Calculated properties

r2SCAN+U+rVV10 gives PbMnO(BO3) (space group Pnma) a net magnetization of 0.57 μB per atom. r²SCAN predicts that hexagonal Co13U3B2 (space group P6/mmm) has a ρ_calc of 11.15 g/cm³, an energy relative to competing phases of 19 meV atom⁻¹, an atomisation energy per atom of 5.16 eV/atom and a N(EF) of 0.91 per eV per atom. r²SCAN gives tetragonal Ag2LaCa2 (space group P4/mbm) an average volume per atom of 29.4 Å³/atom. r2SCAN+rVV10 predicts that hexagonal Be3Mo3Nb (space group P-6m2) has a ρ_calc of 7.46 g/cm³, an energy relative to competing phases of 225 meV atom⁻¹, an atomisation energy per atom of 5.24 eV/atom and a N(EF) of 0.65 per eV per atom. HSE06+D3 gives NaBiS2 (space group Fdd2) a calculated bandgap of 1.54 eV. As measured, NaBiS2 (alloy, Fm-3m) has a band gap of 1.4 eV (nanostructure, optical absorption). spin-polarised G0W0@HSE06 predicts that KZnCrO3 (space group R3m) (start: HSE06) has an energy of the lowest unoccupied d state relative to the CBM (G0W0 on HSE06) of 0.95 eV. r²SCAN gives orthorhombic Al2NiSc (space group Cmcm) a ρ_calc of 4.15 g/cm³, an energy relative to competing phases of -56 meV atom⁻¹, an atomisation energy per atom of 4.65 eV/atom and a N(EF) of 0.40 per eV per atom. r²SCAN gives Rb2CuFeS4 (space group Fddd) a net magnetization of 0.38 μB per atom. r2SCAN+U gives tetragonal WMnF5 (space group I-4) a formation energy from the elements of -2.61 eV/atom. r²SCAN predicts that orthorhombic NiS2 (space group Pnnm) has a compression modulus of 94 GPa. Experiment gives NiS2 (vaesite, Pa-3) a bulk modulus of 109 GPa (linear P-V fit to 4 GPa, static compression). PBE predicts that layered CoLiO2 has a ρ_calc of 4.95 g/cm³, an energy relative to competing phases of -29 meV atom⁻¹ and an atomisation energy per atom of 4.70 eV/atom. Measurements on it find a density of 5.05 g/cm³ (layered rhombohedral). r2SCAN+U gives CsNiO2 (space group C2/m) a ρ_calc of 4.24 g/cm³ and an energy relative to competing phases of -4 meV atom⁻¹. r2SCAN+rVV10 gives CuPd2Br2Cl4 (space group P-1) an average volume per atom of 24.3 Å³/atom. r²SCAN predicts that rhombohedral BePbO3 (space group R-3c) has a ρ_calc of 7.75 g/cm³, an energy relative to competing phases of 97 meV atom⁻¹ and an atomisation energy per atom of 4.70 eV/atom. HSE06 gives orthorhombic Ag2S (space group Cmcm) a calculated bandgap of 1.79 eV. As measured, Ag2S (α, monoclinic) has a band gap of 1.0 eV (298 K, approximate value). r²SCAN gives Lu2CdTiO6 (space group R3) an average volume per atom of 12.8 Å³/atom. PBE predicts that orthorhombic Sn2AlNa (space group C2221) has a net magnetization of 0.00 μB per atom. r²SCAN predicts that orthorhombic TlK (space group Cmce) has a formation energy from the elements of -0.18 eV/atom. When it is measured, the formation enthalpy is -13.5 kcal/mol (298 K). HSEsol gives tetragonal Bi2Mg2LiRb (space group P4/nmm) a calculated smallest direct gap of 1.14 eV, a ρ_calc of 5.14 g/cm³ and an energy relative to competing phases of 6 meV atom⁻¹. r²SCAN gives ScCuSi (space group Pnma) a net magnetization of 0.00 μB per atom. DD-r2SCANH with spin-orbit coupling predicts that rhombohedral ThRaBr6 (space group R-3) has an offset of the lowest direct gap above the band gap computed with DD-r²SCANH of 0.14 eV. r²SCAN predicts that fluorite-type SrCl2 (space group Fm-3m) has a ρ_calc of 3.08 g/cm³, an energy relative to competing phases of -270 meV atom⁻¹ and an atomisation energy per atom of 4.32 eV/atom. When it is measured, the density is 3.052 g/cm³ (fluorite, 300 K, X-ray density) and the cohesive energy is 4.23 eV per atom (heats of formation). r2SCAN+U gives rhombohedral InMn3O5 (space group R3m) a formation energy from the elements of -1.98 eV/atom. r²SCAN predicts that trigonal RhLiSe2 (space group P3m1) has an average volume per atom of 19.8 Å³/atom.